Calculated properties

formula & space group & system & theory & remark & result & experiment \\
\hline
RbKCd2As2 & P4mm & - & PET-OMAD-S (machine-learned potential) & - & incompressibility 25 GPa & - \\
InAl2B2N5 & Imm2 & +1.5% [001] uniaxial strain & DFT-PBEsol & - & energy relative to the unstrained structure 2.202 meV/atom; longitudinal stress in uniaxial tension (+) or compression (−) 5.198 GPa & - \\
AlSc4InN6 & P3m1 & - & DFT-r2SCAN & without LO-TO splitting & highest phonon wavenumber at q = 0 (without LO–TO splitting) 694 cm-1 & - \\
β-PtO2 & - & -3% [001] uniaxial strain & GLLB-SC & - & computed band gap 1.36 eV & PtO2 (P-3m1): band gap 1.3 eV (film, optical) \\
BeAg2SnSe4 & I-4 & - & DFT-r2SCAN & - & wavenumber of the lowest-lying optical phonon at the Brillouin zone centre (negative if imaginary) 27.62 cm-1; mean κ_lat (T = 300 K) 0.948 W m⁻¹ K⁻¹; lattice thermal conductivity κL along c at room temperature 0.800 W m⁻¹ K⁻¹; orientation-averaged phonon thermal conductivity at room temperature for isotopically pure material 0.950 W m⁻¹ K⁻¹ & - \\
Cs2ThI2Br4 & C2/m & - & r2SCAN+D4 & - & formation energy per atom -2.14 eV per atom & - \\
Cs3Rb2CuSb2 & R-3m & strained +1.5% in shear between [0001] and [11-20] & DFT-PBEsol & - & computed smallest direct gap 1.344 eV & - \\
SrLaAu2P2 & P-3m1 & - & PET-MAD-S 1.6 (machine-learned potential) & - & Voigt–Reuss–Hill shear modulus 32.42 GPa; Young's modulus (Voigt–Reuss–Hill average) 83.90 GPa; C11 122.4 GPa; C12 50.91 GPa; C13 48.49 GPa; C33 82.20 GPa & - \\
ScGa4N5 & I4/m & - & GFN1-xTB (tight binding) & - & mean atomic volume 10.1 A^3/atom & - \\
LaAl2B2 & P-3m1 & at the lattice parameters of LaAl2C2 & DFT-HSE06 & - & N(E) within ~0.2 eV of EF 0.321 states/eV per atom & - \\
B19 VPt & - & +1.6% [010] uniaxial strain & MEAM (force field) & without LO-TO splitting & highest phonon wavenumber at q = 0 (without LO–TO splitting) 396 cm-1 & - \\
Sc8Si3C3 & C2 & - & DFT-PBEsol & doubtful: the cell and its end members may not have kept one structure & E_mix (ref. Sc4C3 and Sc4Si3, both I-43d) 133.7 meV/atom & - \\
Be2SrAs2 & P-3m1 & - & PBEsol on HSE06 bands with spin–orbit coupling & - & electron mobility averaged over all directions at room temperature 62.65 cm2/V·s; mobility of electrons within the basal plane at room temperature 90.20 cm2/V·s; electron mobility (∥ c, 300 K) 7.555 cm2/V·s; μp at room temperature (isotropic average) 289.7 cm2/V·s; mobility of holes parallel to the basal plane at room temperature 352.6 cm2/V·s; hole mobility along the c axis at room temperature 163.8 cm2/V·s & - \\
InCu2Sn4 & R-3m & -2% biaxial strain in the (11-20) plane & PET-OMAD-S (machine-learned potential) & - & wavenumber of the lowest-lying optical phonon at the Brillouin zone centre (negative if imaginary) 52.48 cm-1 & - \\
VRh & Cmcm & - & rev-vdW-DF2 & - & N(E) within ~0.4 eV of EF 0.977 states/eV per atom & - \\
LiMn3S4F2 & P-3m1 & - & DFT-r2SCAN & - & magnetic moment per atom 1.20 μB per atom & - \\
B2PSb & R3m & - & PET-OMAD-S (machine-learned potential) & - & wavenumber of the lowest-lying optical phonon at the Brillouin zone centre (negative if imaginary) 79.23 cm-1 & - \\
SiO2 & I-42d & +1% uniaxial strain along [110] & SCAN+rVV10 & - & mean atomic volume 14.8 A^3/atom & unstrained SiO2 (P3121): volume 12.58 Å³/atom (diffraction) \\
NiAu2In & P4/mmm & - & DFT-HSE06 & - & incompressibility 129 GPa & - \\
Al2AuZn3 & R-3m & - & MACE-MPA-0 (machine-learned potential) & - & mean atomic volume 16.5 A^3/atom & - \\
CdHgZn2TeSe3 & Cm & - & MACE-MPA-0+D3(BJ) (machine-learned potential) & - & Voigt–Reuss–Hill shear modulus 14.67 GPa; Young's modulus (Voigt–Reuss–Hill average) 40.10 GPa; highest Gamma-point phonon wavenumber of the calculated cell 194.6 cm-1; E_mix (ref. CdHgZn2Se4 and CdHgZn2Te4, both P-42m) 15.97 meV/atom; Poisson's ratio (Voigt–Reuss–Hill average) 0.367; polycrystalline longitudinal sound velocity 3.368 km s⁻¹ & - \\
Al2Ga2NAs3 & Cm & - & DFT-HSE06 & - & mean atomic volume 19.3 A^3/atom & - \\
LuScV2O8 & I-4m2 & - & DFT-PBEsol & - & wavenumber of the lowest-lying optical phonon at the Brillouin zone centre (negative if imaginary) 92.11 cm-1 & - \\
Ba3CaSe4 & Cmmm & - & DFT (LDA) & doubtful & average electron effective mass 0.39 m₀ & - \\